First-principles data

Calculations on the (0001) surface plane of C40 vanadium disilicide (P6222) (film 10.6 angstroms in thickness) with PBEsol yield a density of states within about 0.2 eV of the Fermi level of 0.662 states/eV per atom, a spin polarisation near the Fermi level of -4.62 % and a largest spin moment on one atom of 0.861 μB.
With PBE, we obtain for the (101) surface plane of L10 PdPt (P4/mmm) (film 6.7 angstroms in thickness) a density of states within about 0.2 eV of the Fermi level of 2.117 states/eV per atom.
Calculations on the (110) surface of PdIn (Pm-3m) (11.5 Å film) with PBEsol yield a density of states within about 0.2 eV of the Fermi level of 0.431 states/eV per atom.
With WC, we obtain for orthorhombic WMo2 (Fmmm) a density of states within about 0.2 eV of the Fermi level of 0.574 states/eV per atom and a mean Fermi velocity of 7.356 10⁵ m/s.
Calculations on the (110) surface of HfCu (Pm-3m) (4.5 Å film) with PBEsol yield a density of states within about 0.2 eV of the Fermi level of 1.484 states/eV per atom.
Calculations on the (110) surface plane of CsCl-type LaZn (Pm-3m) (film 8.0 angstroms in thickness) with r2SCAN yield a density of states within about 0.2 eV of the Fermi level of 0.752 states/eV per atom.
Calculations on the (001) surface plane of tetragonal dititanium nitride (I41/amd) (film 10.9 angstroms in thickness) with LDA yield a density of states within about 0.2 eV of the Fermi level of 0.606 states/eV per atom.
Calculations on monoclinic Ni3In2Bi2 (C2/m) with r2SCAN yield a density of states within about 0.2 eV of the Fermi level of 0.494 states/eV per atom.
With PBE, we obtain for the (10-10) surface plane of trigonal RuIr (P-3m1) (film 4.7 angstroms in thickness) a density of states within about 0.2 eV of the Fermi level of 1.056 states/eV per atom.
With PBEsol, we obtain for CsCl-type ruthenium monosilicide a density of states within about 0.2 eV of the Fermi level of 0.116 states/eV per atom.
With r2SCAN, we obtain for the (001) surface plane of C49 titanium disilicide (film 5.3 angstroms in thickness) a density of states within about 0.2 eV of the Fermi level of 0.463 states/eV per atom.
Calculations on the (001) surface plane of MnP-type palladium monogermanide (Pnma) (film 9.5 angstroms in thickness) with PBEsol yield a density of states within about 0.2 eV of the Fermi level of 0.520 states/eV per atom.
Calculations on orthorhombic CoPt (Pmma) with PBEsol yield a density of states within about 0.2 eV of the Fermi level of 1.018 states/eV per atom, a mean Fermi velocity of 3.184 10⁵ m/s, a spin polarisation near the Fermi level of -59.80 %, a largest spin moment on one atom of 1.906 μB, a shear modulus (Hill average) of 90.44 GPa and a Young's modulus (Hill average) of 241.6 GPa. As measured, CoPt (P4/mmm) has an ordered moment of 1.7 μB (powder, for Co, neutron diffraction). As measured, CoPt (phase not stated) has a Young's modulus of 196.13 GPa (tempered after quenching, partly ordered).
Calculations on the (010) surface plane of orthorhombic ZrTiNiSi3 (Amm2) (film 5.6 angstroms in thickness) with PBEsol yield a density of states within about 0.2 eV of the Fermi level of 1.040 states/eV per atom.
Calculations on the (010) surface plane of orthorhombic YTlGe (Cmcm) (film 20.7 angstroms in thickness) with PBEsol (remark: doubtful) yield a density of states within about 0.2 eV of the Fermi level of 0.499 states/eV per atom.
With PBE, we obtain for the (10-10) surface plane of rhombohedral VTaC2 (R-3m) (film 4.4 angstroms in thickness) a density of states within about 0.2 eV of the Fermi level of 0.581 states/eV per atom.
Calculations on hexagonal close-packed ruthenium with PBE yield a density of states within about 0.2 eV of the Fermi level of 0.813 states/eV per atom and a mean Fermi velocity of 6.684 10⁵ m/s.
Calculations on the (11-20) surface plane of hexagonal zinc tin nitride (P-6m2) (film 5.4 angstroms in thickness) with LDA yield a density of states within about 0.2 eV of the Fermi level of 0.303 states/eV per atom.
With PBEsol, we obtain for a (110) surface slab of TiAu (thickness: approx. 7 Å) a density of states within about 0.2 eV of the Fermi level of 1.079 states/eV per atom, a spin polarisation near the Fermi level of 25.66 % and a largest spin moment on one atom of 0.694 μB.
With rev-vdW-DF2, we obtain for a sheet of MoVTe4 (Pmma) (1 layer) a density of states within about 0.2 eV of the Fermi level of 0.680 states/eV per atom.
With PBEsol, we obtain for the (001) surface of HfTa2C3 (Immm) (4.8 Å film) a density of states within about 0.2 eV of the Fermi level of 0.665 states/eV per atom.
Calculations on the (110) surface plane of D03 triiron aluminide (film 4.0 angstroms in thickness) with r2SCAN yield a density of states within about 0.2 eV of the Fermi level of 0.786 states/eV per atom, a spin polarisation near the Fermi level of -40.32 % and a largest spin moment on one atom of 2.704 μB.
Calculations on the (100) surface plane of orthorhombic titanium monosilicide (Cmmm) (film 12.7 angstroms in thickness) with PBE (remark: doubtful) yield a density of states within about 0.2 eV of the Fermi level of 0.592 states/eV per atom.
Calculations on the (100) surface plane of MnP-type nickel monosilicide (film 5.1 angstroms in thickness) with r2SCAN+rVV10 yield a density of states within about 0.2 eV of the Fermi level of 0.698 states/eV per atom.